DFT results

* Mg2SnGeP4 [I-4]: DFT-PBEsol average volume per atom 23.3 Å^3/atom
* SrAl2O4 [C2]: DD-r²SCANH calculated minimum direct band gap 8.116 eV [experiment: SrAl2O4 (P21): band gap = 6.5 eV]
* Ca2Ti2SnSiO10 [C2]: DFT-HSE06 calculated minimum direct band gap 4.416 eV
* ordered In0.5Ga0.5Sb [C222]: MS2 calculated energy band gap 0.00 eV [experiment: In0.5Ga0.5Sb (alloy, F-43m): band gap = 0.43 eV]
* Hf4Al [I4/m]: HISS (remark: without LO-TO splitting) top zone-centre optical mode 240 cm-1
* ordered Mg0.5Zn0.5O [R-3m]: MACE-MPA-0 (machine-learned potential) average volume per atom 9.9 Å^3/atom
* Se2S [C2], +1% biaxial strain in the (010) plane, other dimensions held: rVV10 (remark: doubtful: it relaxed to a cell whose proportions differ from the given one's by over 8%; without LO-TO splitting) top zone-centre optical mode 284 cm-1
* Mg3Sr [Fm-3m]: DFT-r2SCAN (remark: doubtful: the k-mesh, or the interpolation on it, may be too coarse) density of states N(E) averaged over approximately EF ± 0.2 eV 0.590 states/eV per atom, mean carrier speed at the Fermi energy 5.734 10⁵ m/s
* InAl6N7 [R3m], [0001] axis strained uniaxially by -0.5%: DFT-PBEsol lowest optical phonon frequency at Γ (imaginary shown as negative) 65.73 cm-1, ε∞ (isotropic average) 5.096, zero-frequency electronic refractive index (directional average) 2.257
* ordered In0.2Ga0.8P [I-4m2]: PET-OMat-S+D3(BJ) (machine-learned potential) lowest optical phonon frequency at Γ (imaginary shown as negative) 57.84 cm-1, average lattice thermal conductivity at 300 K 40.85 W/(m·K), κL (⊥ c, 300 K) 48.01 W/(m·K), mean κ_lat of the monoisotopic crystal at T = 300 K 42.90 W/(m·K)
* Ca2CdO3 [P-3m1]: r²SCAN+D4 average volume per atom 13.4 Å^3/atom
* La2FeZnO6 [R-3], at 15 GPa: DFT-PBEsol average volume per atom 10.6 Å^3/atom
* NiSiGe [F-43m], lattice parameters set to NiAlGe values: LAK density of states N(E) averaged over approximately EF ± 0.2 eV 0.315 states/eV per atom, mean carrier speed at the Fermi energy 7.673 10⁵ m/s, maximum site-projected spin moment 0.000 Bohr magnetons
* Ba2Ag [P-3m1]: WC formation enthalpy -0.02 eV atom⁻¹
* Hf2Zr3NbN6 [P-6m2]: DFT-r2SCAN formation enthalpy -1.77 eV atom⁻¹
* TaTiMo2 [Cmmm]: DFT-r2SCAN electron-phonon resistivity at 300 K 20.4 μΩ-cm
* MoW2N6 [C222], at 0.5 GPa: HLE16 (remark: doubtful) ε∞ (isotropic average) 14.75, zero-frequency electronic refractive index (directional average) 3.840
* Ti2Bi [I4/mmm], +2% biaxial strain parallel to (100): HISS average volume per atom 19.8 Å^3/atom
* GaB3N2P2 [Imm2]: PET-OMat-S (machine-learned potential) (remark: doubtful: it includes the strain energy of another functional's geometry) formation enthalpy -0.08 eV atom⁻¹
* K3Ag3Sb2 [R-3m]: MS2 calculated minimum direct band gap 1.226 eV
* ordered Ta0.5Nb0.5Co3 [P4/mmm]: DFT (LDA) formation enthalpy -0.31 eV atom⁻¹
* Na2LiGaI4 [I4/mmm]: DFT-PBEsol lowest optical phonon frequency at Γ (imaginary shown as negative) -50.47 cm-1
* TlCl2Br [Cm]: r²SCAN+D3(BJ) average volume per atom 29.9 Å^3/atom
* MgHg5Se4Te2 [P3m1], -2% biaxial strain parallel to (0001): DFT-PBEsol strain energy 5.962 meV/atom, average in-plane normal stress (+ tensile, − compressive) -1.583 GPa